Calculated properties

Y2ScInN4 in R-3m was studied in DFT (PBEsol), where its lattice constant a equals 3.354 Å, its lattice constant c equals 32.17 Å, its density equals 6.256 g/cm³ and its mean distance to the nearest neighbour equals 2.338 Å.

Within DFT (PBE), Ca2V2O5 in Pbam (uniaxial [100] strain of -1.2%) (remark: not the ground state) is found to have a lattice constant a of 5.234 Å, a lattice constant b of 10.49 Å, a lattice constant c of 3.896 Å, a density of 4.067 g/cm³, a mean distance to the nearest neighbour of 2.027 Å and a shortest distance from O to its first shell of neighbours of 1.925 Å.

Mo3Ir in Pmm2 was studied in DFT-LDA (remark: doubtful: it includes the strain energy of another functional's geometry), where its energy of formation equals 0.08 eV/atom.

ZnSnPAs in I2_12_12_1 (under biaxial strain of +2% in the (001) plane) was studied in DFT (PBE), where its energy relative to the unstrained cell equals 5.297 meV/atom and its mean in-plane stress, positive in tension equals 1.703 GPa.

Within rVV10+U, YTiAl2O6 in I-42m is found to have a volume of 10.0 Å³/atom.

Within DFT (PBEsol), TiNbRu4Al2 in P4/mmm is found to have an energy of formation of -0.70 eV/atom.

Within GFN1-xTB (tight binding), HfSi5C6 in P3m1 (remark: doubtful) is found to have a mean electron mass of 8.35 m_e.

paraelectric LiNbO3 in R-3c (at 10 GPa) was studied in DFT (PBEsol) (remark: doubtful), where its hole mass (harmonic mean over directions) equals 0.793 m_e.

Zn2SeTe in P-4m2 was studied in DFT (PBEsol), where its volume equals 25.1 Å³/atom.

MnCoSi in F-43m was studied in MACE-MPA-0 (machine-learned potential), where its energy of formation equals -0.12 eV/atom.

Within DFT (PBEsol), MgGaAlO4 in Imma is found to have a lattice constant a of 5.780 Å, a lattice constant b of 5.858 Å, a lattice constant c of 8.255 Å, a density of 4.396 g/cm³ and a mean distance to the nearest neighbour of 1.941 Å.

Within DFT (r2SCAN), Sr3ZrIrO7 in I4mm is found to have a density of states within about 0.4 eV of the Fermi level of 0.230 states/eV per atom, a spin polarisation near the Fermi level of -44.39 % and a largest spin moment on one atom of 0.474 μB.

Within MACE-MPA-0 (machine-learned potential), Ca2TaTiO6 in Fm-3m is found to have a longitudinal speed of sound in a polycrystal of 7.213 km/s, a transverse speed of sound in a polycrystal of 3.744 km/s and an elastic Debye temperature of 538.4 K.

Within vdW-DF-cx, AlCo in Pm-3m (in the unit cell of TiCo) is found to have an elastic constant C44 of 109.9 GPa, a largest spin moment on one atom of 0.000 μB, a Poisson's ratio (Hill average) of 0.214, a longitudinal speed of sound in a polycrystal of 6.410 km/s, a transverse speed of sound in a polycrystal of 3.868 km/s and an elastic Debye temperature of 544.3 K. Experiment gives unstrained AlCo (Pm-3m) a Debye temperature of 630 K (calorimetric, adiabatic low-temperature calorimetry).

Within rev-vdW-DF2, SnCdO2 in Cm is found to have a volume of 16.2 Å³/atom.

Within optB88-vdW, W2S3Se in P3m1 is found to have a volume of 19.0 Å³/atom.